{"formula": "CdLiKSe2", "sg": "I-4m2", "xc": "evGW0@r²SCAN", "calculated smallest direct gap [eV]": 2.860}
{"formula": "Rb2H2Te", "sg": "C2/c", "xc": "DD-RSH-CAM", "calculated smallest direct gap [eV]": 5.163}
{"formula": "Zn2HgMgTe4", "sg": "P3m1", "xc": "PBEsol+D3(BJ)", "calculated smallest direct gap [eV]": 0.389}
{"formula": "ZnSc2SeS3", "sg": "Cm", "case": "on the lattice of ZnGa2SeS3", "xc": "PBEsol", "calculated smallest direct gap [eV]": 1.544}
{"formula": "Hg2Cd2MgSe5", "sg": "I-4m2", "xc": "LDA", "remark": "doubtful: the gap is so narrow that the bands may be crossed or inverted", "calculated smallest direct gap [eV]": 0.043}
{"formula": "InAuS2", "sg": "R-3m", "case": "+2% strain along [0001], no Poisson relaxation", "xc": "ωB97X", "calculated smallest direct gap [eV]": 6.258}
{"formula": "ThNa2As2", "sg": "P-3m1", "case": "(11-20) in-plane biaxial strain of -1.2%", "xc": "LC-ωPBE", "calculated smallest direct gap [eV]": 6.489, "energy relative to the unstrained cell [meV/atom]": 2.442, "mean in-plane stress, positive in tension [GPa]": -1.291}
{"formula": "Al4SiC4", "sg": "P6_3mc", "xc": "r2SCAN", "calculated smallest direct gap [eV]": 2.162, "measured": "smallest direct gap 3.2 eV (hexagonal wurtzite-type Al4SiC4, phase modulated spectroscopic ellipsometry)"}